hexagonal AlBAs$_{2}$ [P-6m2, hexagonal] by PBE+rVV10L (remark: doubtful: it relaxed to a cell whose proportions differ from the given one's by over 8%) → volume 22.7 Å^3/atom
bcc Tl by PBE → volume 31.3 Å^3/atom [experiment: volume 29.25 Å³/atom (diffraction)]
In4PSb3 [P3m1] by PBEsol → volume 32.2 Å^3/atom
hexagonal TaMoCo$_{4}$ [P-6m2, hexagonal] by MACE-MPA-0 (machine-learned potential) → volume 12.5 Å^3/atom
trigonal Cd$_{3}$S$_{2}$Te [P3m1, trigonal] by LDA → volume 26.9 Å^3/atom
SnGeSi4O12 [C2] by SevenNet-l3i5 (machine-learned potential) → volume 14.2 Å^3/atom
tetragonal NiAg$_{2}$Cu$_{4}$ [I4mm, tetragonal], (001) in-plane biaxial strain of -3% by PET-OMat-S (machine-learned potential) → volume 13.3 Å^3/atom
face-centered cubic Au by PBEsol → volume 17.0 Å^3/atom [experiment: volume 16.96 Å³/atom (diffraction)]
In3GaP4 [P3m1], -1% uniaxial strain along [1-100] by PBEsol → volume 23.9 Å^3/atom
4H-Cu by PET-OMat-S (machine-learned potential) → volume 11.8 Å^3/atom [experiment: Cu (Fm-3m): volume 11.83 Å³/atom (diffraction)]
rhombohedral ordered Cd$_{0.875}$Zn$_{0.125}$S$_{0.5}$Te$_{0.5}$ [R3m, rhombohedral], ε_[0001] = +2%, uniaxial by PET-OMat-S (machine-learned potential) → volume 30.5 Å^3/atom
trigonal ZrMoN$_{2}$ [P-3m1, trigonal] by PBE → volume 11.2 Å^3/atom